formula & symmetry & lab value & theory & remark & result \\
\hline
PbV$_{4}$O$_{9}$ & No. 85 & - & r2SCAN+U & - & largest atom-resolved magnetic moment 0.70 μ_B; magnetisation μ$_{0M}$ 0.00 T; ferromagnetic stabilization energy relative to the lowest competing magnetic order -2 meV per magnetic atom \\
InTiO & No. 150 & - & DFT-r2SCAN & - & largest atom-resolved magnetic moment 0.90 μ_B; magnetisation μ$_{0M}$ 0.00 T; magnitude of the spin polarisation of the Fermi-level density of states 0.00 %; ferromagnetic stabilization energy relative to the lowest competing magnetic order -10 meV per magnetic atom \\
LaYIn$_{4}$ & No. 44 & - & DFT-r2SCAN & the magnetic order is undecided & largest atom-resolved magnetic moment 0.12 μ_B; magnetisation μ$_{0M}$ 0.03 T; magnitude of the spin polarisation of the Fermi-level density of states 7 %; ferromagnetic stabilization energy relative to the lowest competing magnetic order 3 meV per magnetic atom \\
GeV$_{3}$OS$_{4}$ & No. 2 & - & r2SCAN+rVV10 & - & largest atom-resolved magnetic moment 1.84 μ_B; magnetisation μ$_{0M}$ 0.00 T; magnitude of the spin polarisation of the Fermi-level density of states 0.00 %; ferromagnetic stabilization energy relative to the lowest competing magnetic order -89 meV per magnetic atom \\
Ti5VCrBi & P4/mmm & - & DFT-r2SCAN & - & largest atom-resolved magnetic moment 3.62 μ_B; magnetisation μ$_{0M}$ 0.16 T; magnitude of the spin polarisation of the Fermi-level density of states 19 %; ferromagnetic stabilization energy relative to the lowest competing magnetic order 18 meV per magnetic atom \\
CuHgO(SO$_{4}$) & No. 15 & - & DFT-r2SCAN & - & largest atom-resolved magnetic moment 0.64 μ_B; magnetisation μ$_{0M}$ 0.00 T; ferromagnetic stabilization energy relative to the lowest competing magnetic order -51.4 meV per magnetic atom \\
Cu$_{3}$Mo$_{2}$O$_{9}$ & No. 2 & Cu3Mo2O9 (monoclinic P2_1/m, P21/m): ordered moment 0.57 μB (for Cu, 1.6 K, neutron powder diffraction) & r2SCAN+U+rVV10 & - & largest atom-resolved magnetic moment 0.71 μ_B; magnetisation μ$_{0M}$ 0.00 T; ferromagnetic stabilization energy relative to the lowest competing magnetic order -9 meV per magnetic atom \\
CoMnSe3 & P1 & - & r2SCAN+rVV10 & - & largest atom-resolved magnetic moment 4.42 μ_B; magnetisation μ$_{0M}$ 0.13 T; magnitude of the spin polarisation of the Fermi-level density of states 93 %; ferromagnetic stabilization energy relative to the lowest competing magnetic order -18 meV per magnetic atom \\
RbCuCoO$_{2}$ & No. 160 & - & r2SCAN+U & - & largest atom-resolved magnetic moment 2.47 μ_B; magnetisation μ$_{0M}$ 0.00 T; magnitude of the spin polarisation of the Fermi-level density of states 0.00 %; ferromagnetic stabilization energy relative to the lowest competing magnetic order -28 meV per magnetic atom \\
YMn2Co & Pnma & - & DFT-r2SCAN & - & largest atom-resolved magnetic moment 3.75 μ_B; magnetisation μ$_{0M}$ 0.00 T; magnitude of the spin polarisation of the Fermi-level density of states 0.00 %; ferromagnetic stabilization energy relative to the lowest competing magnetic order -7 meV per magnetic atom \\
YMgCo$_{2}$ & No. 10 & - & DFT-r2SCAN & - & largest atom-resolved magnetic moment 1.91 μ_B; magnetisation μ$_{0M}$ 0.51 T; magnitude of the spin polarisation of the Fermi-level density of states 21 %; ferromagnetic stabilization energy relative to the lowest competing magnetic order 5 meV per magnetic atom \\
FeTiO$_{3}$F & No. 9 & - & r2SCAN+U & - & largest atom-resolved magnetic moment 3.94 μ_B; magnetisation μ$_{0M}$ 0.00 T; ferromagnetic stabilization energy relative to the lowest competing magnetic order -117 meV per magnetic atom \\
Sc$_{3}$TiMnP$_{5}$ & No. 164 & - & r2SCAN+rVV10 & - & largest atom-resolved magnetic moment 3.63 μ_B; magnetisation μ$_{0M}$ 0.00 T; magnitude of the spin polarisation of the Fermi-level density of states 0.00 %; ferromagnetic stabilization energy relative to the lowest competing magnetic order -8.9 meV per magnetic atom \\
LiMnN & No. 31 & - & DFT (LDA) & the magnetic order is undecided & largest atom-resolved magnetic moment 0.77 μ_B; magnetisation μ$_{0M}$ 0.00 T; magnitude of the spin polarisation of the Fermi-level density of states 0.00 %; ferromagnetic stabilization energy relative to the lowest competing magnetic order -1 meV per magnetic atom \\
MgCr2Te4 & Fd-3m & - & r2SCAN+rVV10 & - & largest atom-resolved magnetic moment 3.17 μ_B; magnetisation μ$_{0M}$ 0.36 T; ferromagnetic stabilization energy relative to the lowest competing magnetic order 17 meV per magnetic atom \\
MnC₆O₂N₁₀H₈ & Aea2, orthorhombic & - & r2SCAN+rVV10 & - & largest atom-resolved magnetic moment 4.16 μ_B; magnetisation μ$_{0M}$ 0.00 T; ferromagnetic stabilization energy relative to the lowest competing magnetic order -5 meV per magnetic atom \\